How well do first-principles methods describe C16H8F6O6S2 (P-1)?

Volume
- calculated, rVV10: 11.13 Å³/atom
- calculated, r2SCAN+D4: 11.13 Å³/atom
- calculated, r2SCAN+D3(BJ): 11.08 Å³/atom
- calculated, HSE06+D3: 11.31 Å³/atom
- calculated, PET-OMAD-S+D3(BJ) (machine-learned potential): 11.3 Å³/atom
- calculated, r2SCAN+rVV10: 10.89 Å³/atom
- lab: 11.34 Å³/atom (100 K, diffraction)